PBE+D3(BJ) gives a neutral S-on-C antisite in Al2CS (R3m) (28-atom cell, from the pure elements) (remark: doubtful: it includes the strain energy of another functional's geometry) a defect formation enthalpy ΔH_f of -0.9 eV.

GGA-PBEsol predicts that the (010) surface of In2GaAs2Sb (Imm2) (12.9 Å film) has an electron affinity χ of 4.0 eV.

TPSS predicts that a vanadium substitutional on Ti (site 1 of 3) in TiSiC2 (P3m1) (1 in 9) (remark: doubtful: it includes the strain energy of another functional's geometry) has a substitution energy of 0.6 eV.

GGA-PBEsol predicts that a Ti substitutional on Hf (Ti_Hf) in Hf4Co7Ge6 (Im-3m) (12.5% Ti) has a D(E) averaged from about 0.4 eV below to about 0.4 eV above E_F of 0.472 states/eV per atom.

HSE06@PBE predicts that the (100) surface of SiGeO4 (Cmmm) (6.1 Å film) has an electron affinity χ of 4.7 eV.

r²SCAN gives the neutral Sb vacancy (V_Sb) in ThSbTe (P4/nmm) (24-atom cell) an average displacement of first-nearest-neighbor atoms away from the defect site of -0.091 Å and a greatest distance moved by any host atom of 0.223 Å.

GGA-PBEsol predicts that the (001) surface plane of Li2PtF6 (P42/mnm) (9.2 Å film) has an average distance from each atom to its closest neighbor of 1.933 Å, a distance between the top and bottom atomic planes of the slab of 7.526 Å and a shortest nearest-neighbor distance of 1.875 Å.

GGA-PBEsol gives neutral Zn on the Cu site (Zn_Cu) (site 2 of 2) in Cu6ZnGe (P-6m2) (24-atom cell, from the pure elements) a defect formation enthalpy ΔH_f of 0.0 eV.

GGA-PBEsol predicts that GaAlN2 (Pmn21) has a lattice constant a of 3.146 Å, a lattice constant b of 5.447 Å and a lattice constant c of 5.092 Å.

HSEsol gives a sheet of MoCrO5S (Pm) (1 layer) (remark: doubtful) an ionization potential (IP) of 8.8 eV.

GGA-PBEsol predicts that PbSiGe2 (Cm) has a calculated energy gap of 0.0 eV.

GGA-PBEsol predicts that the (11-20) surface of SrZn2Sb2 (P-3m1) (9.0 Å film) has a calculated energy gap of 0.7 eV. As measured, bulk SrZn2Sb2 (P-3m1) has a band gap of 0.27 eV (polycrystal, thermal gap from the Seebeck maximum).

PW91 gives the (110) surface plane of BNbO4 (I41/amd) (8.9 Å film) (remark: doubtful: it includes the strain energy of another functional's geometry) a surface energy per unit area of 1.2 J/m^2.

GGA-PBEsol predicts that a two-dimensional structure of HfZrS4 (P2/m) (3 layers) has a calculated lowest direct bandgap of 0.908 eV.

LDA predicts that α-As has an average volume per atom of 21 A^3/atom. Measurements on As (R-3m) find a volume of 21.33 Å³/atom (78 K, diffraction).

rVV10 gives RhAl (R-3m) (remark: doubtful) a D(E) averaged from about 0.4 eV below to about 0.4 eV above E_F of 0.312 states/eV per atom.

r²SCAN gives the (110) surface of IrCoCdSi (P4mm) (6.0 Å film) a magnetization M of 0.3 μ_B/atom.

PBE0 predicts that tetragonal BaTiO3 has a calculated energy gap of 4.0 eV. When it is measured, the band gap is 3.1 eV (powder, diffuse reflectance).

GGA-PBE predicts that In3Ga2AlP6 (Cm) has a lattice constant a of 15.03 Å, a lattice constant b of 4.038 Å and a lattice constant c of 9.674 Å.

PW91 gives a (101) slab of CoSn2 (about 8 Å thick, with Sc for the outermost Sn) a calculated energy gap of 0.0 eV.

GGA-PBE predicts that CsI (Fm-3m) has an average volume per atom of 59 A^3/atom. Experiment gives CsI (Pm-3m) a volume of 47.62 Å³/atom (diffraction).

GGA-PBE predicts that Fe3PtPd2 (P4/mmm) has a magnetization M of 1.6 μ_B/atom.

GGA-PBE gives a Sn substitutional on In (Sn_In) (next to 3 As and 1 Sb) in CuPt-ordered In2AsSb (1 in 14) (remark: doubtful: it includes the strain energy of another functional's geometry) a substitution energy of 0.7 eV.

GGA-PBEsol gives a two-dimensional structure of SiS2 a calculated largest spacing between adjacent energy levels near the Fermi level of 1.598 eV and a calculated HOMO-LUMO gap of 1.598 eV.

GGA-PBE gives the (010) surface plane of RbYCdAs2 (Cmc21) (15.0 Å film) a calculated lowest direct bandgap of 0.368 eV.

rigid-ion Morse (force field) gives MgZnGeSiO6 (R3) a G_VRH of 89.88 GPa, a Hill Young's modulus E_H of 234.4 GPa, an elastic constant C11 of 390.5 GPa, an elastic constant C12 of 163.5 GPa, an elastic constant C13 of 91.21 GPa and an elastic constant C33 of 339.1 GPa.

GGA-PBEsol gives the neutral Si vacancy (V_Si) (next to 4 Sn) in Si2SnGe (Pmm2) (24-atom cell, from the pure elements) a defect formation enthalpy ΔH_f of 1.2 eV.

r²SCAN predicts that Zn4TeSSe2 (Cm) has an average volume per atom of 23 A^3/atom.

GGA-PBEsol predicts that the (11-20) surface plane of SnSiGe2 (R3m) (6.2 Å film, hydrogen-capped) has a calculated energy gap of 1.3 eV.

B3LYP predicts that GeSe2 (Ibam) has a calculated energy gap of 1.8 eV. In the lab, GeSe2 (amorphous) shows an optical gap of 2.24 eV (298 K, approximate).

PW91 predicts that a neutral N self-interstitial (N_i) in ScGaAlN3 (P3m1) (36-atom cell, from the pure elements) (remark: doubtful: it includes the strain energy of another functional's geometry) has a defect formation enthalpy ΔH_f of 2.3 eV.

LDA gives the (110) surface plane of ScAlN2 (P4/mmm) (8.5 Å film) an electron affinity χ of 2.6 eV.